First-principles data

Na2ScInCl6 (space group R3) (uniaxially strained by +2.25% along [1-100]) was studied in DFT (PBEsol), where its volume per atom equals 26.5 Å³ per atom.
PbCdSn2Se4 (space group I4/mmm) was studied in r2SCAN meta-GGA, where its volume per atom equals 26.8 Å³ per atom.
Within AM05, AgHgPS4 (space group I-4) is found to have a volume per atom of 24.1 Å³ per atom.
Ni8AuInSn2 (space group P3m1) was studied in DFT (PBEsol), where its volume per atom equals 13.3 Å³ per atom.
ScTiNO2 (space group Imma) was studied in SCAN, where its volume per atom equals 10.7 Å³ per atom.
Au4Cu3In (space group I4/mmm) (uniaxially strained by +2.4% along [100]) was studied in DFT (PBEsol), where its volume per atom equals 15.4 Å³ per atom.
CuHg2GaS4 (space group Fmm2) was studied in SevenNet-l3i5 (machine-learned potential), where its volume per atom equals 22.8 Å³ per atom.
When MgO (Fm-3m) is measured, the volume is 9.34 Å³/atom (diffraction). MgO (space group Fm-3m) was studied in MACE-MPA-0 (machine-learned potential), where its volume per atom equals 9.6 Å³ per atom.
In the lab, unstrained BaSi2 (Pnma) shows a volume of 29.03 Å³/atom (diffraction). Within DFT (PBEsol), orthorhombic BaSi2 (space group Pnma) (+1.2% (100) biaxial strain) is found to have a volume per atom of 28.4 Å³ per atom.
Within MACE-MPA-0 (machine-learned potential), Au4NiCd (space group P4/mmm) is found to have a volume per atom of 17.3 Å³ per atom.
monoclinic CoGe (space group C2/m) was studied in r2SCAN meta-GGA, where its volume per atom equals 13.0 Å³ per atom.
Measurements on Li6TeO6 (R-3) find a volume of 9.69 Å³/atom (diffraction). Li6TeO6 (space group R-3) was studied in r2SCAN meta-GGA, where its volume per atom equals 9.6 Å³ per atom.
Within PET-OMat-S (machine-learned potential), WIrCo2 (space group Cmcm) is found to have a volume per atom of 12.7 Å³ per atom.
Within HSE06+D3(BJ), WMo2TiSe8 (space group P3m1) (+1.2% uniaxial strain along [11-20]) is found to have a volume per atom of 19.4 Å³ per atom.
C2H12Tl2N2 (space group P21/c) was studied in PET-MAD-S 1.6+D3(BJ) (machine-learned potential), where its volume per atom equals 11.1 Å³ per atom.
GaAlBP3 (space group Cm) was studied in DFT (PBEsol), where its volume per atom equals 17.0 Å³ per atom.